Computed values

crystal & space group & case & functional & result & experiment \\
\hline
N & P4₂/mnm, no. 136 & at 3 GPa & DD-RSH-CAM & calculated electronic band gap 12.80 eV & N2 (Pa-3): optical gap = 8.5 eV (film, 6 K, VUV absorption) \\
ordered Cd₀.₆Zn₀.₄Te & R3m, no. 160 & - & HSE & calculated direct gap E_g,dir 1.588 eV & Cd0.6Zn0.4Te (alloy, F-43m): band gap = 1.84 eV (film, 4.5 K, exciton photoluminescence plus binding energy) \\
MnTe & Cmc2₁, no. 36 & - & PBEsol+DMFT & max. long-lived d moment (PM state) 4.754 μ_B; maximum short-time (τ = 0) d-shell moment 4.780 μ_B & - \\
YMnPb & P6₃/mmc, no. 194 & - & HSE & elastic constant C13 35.19 GPa; elastic constant C33 92.04 GPa; elastic constant C44 49.65 GPa; largest local magnetic moment (spin contribution) 4.574 μ_B; polycrystalline Poisson's ratio ν (Hill average) 0.225; polycrystalline longitudinal sound velocity 3.753 km s⁻¹ & - \\